DFT results

Compound & Symmetry & System & Theory & Remark & Result & experiment \\
\hline
W₃Sn intermetallic & Pm-3n & - & PET-OMat-S (machine-learned potential) & - & bulk modulus 234 GPa & - \\
Rh₈CuNi intermetallic & P4/mmm & at 8 GPa & DFT-r2SCAN & - & lattice parameter along the a axis 2.664 Å; c lattice constant 18.18 Å; density 12.17 g/cm3; mean nearest-neighbor separation 2.596 Å; shortest Rh–X distance (X in the first shell) 2.530 Å; largest Rh–ligand distance in the first coordination shell 2.669 Å & - \\
Cu1 Eu1 F1 S1 & P4/nmm & uniaxial [001] strain of +1% & TASK & - & largest on-site spin moment 6.592 Bohr magnetons & - \\
Mg₂Y₆N (magnesium yttrium nitride) & Fm-3m & -1.6% (001) biaxial strain & r²SCAN+SOC & - & theoretical electronic band gap 0.00 eV & - \\
Cd5 Hg1 S1 Te5 & Pmm2 & - & TPSSh & - & theoretical electronic band gap 1.03 eV & - \\
Zr₂TaNbGe₂ (zirconium tantalum niobium germanide) & Immm & - & DFT-PBEsol & doubtful: the average over energy may be far from the value at the Fermi level itself, and can even change the other way & density of states within about 0.2 eV of the Fermi energy 0.471 states/eV per atom & - \\
calcium acetylide & P-1 & P-1 starting geometry (form 2) & PET-MAD-S 1.6 (machine-learned potential) & doubtful & volume per atom 16.6 A^3/atom & CaC2 (Pn-3m): volume 15.68 Å³/atom (diffraction) \\
Cs₂CaZn₂S₄ (cesium calcium zinc sulfide) & C2/m & cell parameters taken from Cs₂CaCd₂S₄ & DFT-PBEsol & - & Debye temperature from elastic wave velocities 203.5 K & - \\
Ir₄HgGa₃ intermetallic & P4/mmm & - & SCAN & - & density of states within about 0.2 eV of the Fermi energy 0.378 states/eV per atom & - \\
fcc elemental silver & - & +1.5% biaxial (111) strain at constant perpendicular cell length & DFT-r2SCAN & - & mean nearest-neighbor separation 2.917 Å; shortest Ag–X distance (X in the first shell) 2.917 Å; largest Ag–ligand distance in the first coordination shell 2.946 Å & - \\
LaAuZn & Pnma & - & PET-OMAD-S (machine-learned potential) & doubtful: it relaxed to a cell whose proportions differ from the given one's by over 8% & bulk modulus 72 GPa & - \\
Ru₉Al intermetallic & P-6m2 & cell parameters taken from Ru₉Co & BLYP & - & density of states within about 0.2 eV of the Fermi energy 0.770 states/eV per atom & - \\
ScGe2BiTe5 & P3m1 & - & GW (G0W0@PBEsol) & - & theoretical Eg (direct) 0.919 eV & - \\
I1 Np1 O1 & P4/nmm & - & r²SCAN+D3(BJ) & - & largest on-site spin moment 3.356 Bohr magnetons & - \\
LaRuC₂ (lanthanum ruthenium carbide) & P4₁ & - & DFT-r2SCAN & - & density of states within about 0.4 eV of the Fermi energy 0.500 states/eV per atom; total energy with respect to the Cmcm structure 21.88 meV per atom & - \\
Ag1 As1 Ni2 O6 & R3 & ferromagnetic (10-11) planes stacked antiferromagnetically & DFT-r2SCAN & - & largest on-site spin moment 1.639 Bohr magnetons; E − E(FM start) 5.76 meV per Ni atom & - \\
Ag₂ZnS₂ (silver zinc sulfide) & P2₁/c & - & PET-OMAD-S (machine-learned potential) & - & Voigt–Reuss–Hill shear modulus 10.17 GPa; Hill-averaged Young's modulus 29.21 GPa; Poisson's ratio (Voigt–Reuss–Hill average) 0.436; vL (polycrystal) 3.805 km/s; transverse wave speed cT in a polycrystalline solid 1.279 km/s; Debye temperature from elastic wave velocities 164.0 K & - \\
Al1 As2 In4 N3 & Cm & uniaxial [010] strain of +1% & DFT-HSE06 & - & volume per atom 18.4 A^3/atom & - \\
SiSe2 & P-3m1 & -3% uniaxial strain along [11-20] & HSE06+D3 & - & avg. transverse strain εT 0.528 % & - \\
Bi4SeS & P-3m1 & - & rVV10 & - & formation enthalpy -0.19 eV/atom & - \\
Hg₂ZnS₃ (mercury zinc sulfide) & P-3m1 & - & HISS & - & theoretical electronic band gap 0.00 eV & - \\
As1 Be2 P3 Si2 & Pm & ordered, space group P1, 50% unlike pairs & DFT-HSE06 & - & theoretical electronic band gap 0.67 eV & - \\
Cd2 S2 Se1 Zn1 & P3m1 & at 6 GPa & WC & - & CBM effective mass 0.10 m0 & - \\
CaAs₄ (calcium arsenide) & P2₁/c & - & DFT-HSE06 & - & theoretical Eg (direct) 1.540 eV; hole effective mass (harmonic mean over directions) 0.693 m0 & - \\
CrIr₃ intermetallic & Pm-3m & [110], [001] shear strain component = +2.25% & AM05 & - & magnetic moment per atom 0.28 μ_B/atom & - \\
silver antimony sulfide & Pnma & +0.5% (010) biaxial strain & DFT-r2SCAN & - & hole effective mass (harmonic mean over directions) 1.507 m0; total energy per atom referenced to zero strain 0.215 meV per atom; ⟨σ∥⟩ (tension positive) 0.396 GPa & - \\
BaPdAs (barium palladium arsenide) & P-6m2 & - & AM05 & - & formation enthalpy -0.97 eV/atom & - \\
WRuCu & I4mm & +2% biaxial strain in the (110) plane & DFT-r2SCAN & - & volume per atom 14.1 A^3/atom & - \\
WMo3S4Te4 & P-6m2 & - & DFT-r2SCAN & - & theoretical electronic band gap 0.00 eV & - \\
SrAg₃Ga₂ intermetallic & P6/mmm & - & AM05 & without LO-TO splitting & highest-frequency Γ mode without LO–TO splitting 196 cm^-1 & - \\
velikite (Cu₂HgSnS₄) & - & at 8 GPa & evGW@r²SCAN & - & theoretical Eg (direct) 0.259 eV; optical transition energy (median) 4.070 eV & Cu2HgSnS4 (I-42m) at ambient pressure: band gap 0.9 eV (powder, diffuse reflectance) \\
Lu₃Co₂Zn intermetallic & P4/mmm & - & PBEsol+SOC & - & density of states within about 0.2 eV of the Fermi energy 0.576 states/eV per atom; largest on-site spin moment 0.448 Bohr magnetons; largest single-atom μ_orb (magnitude) 0.041 Bohr magnetons & - \\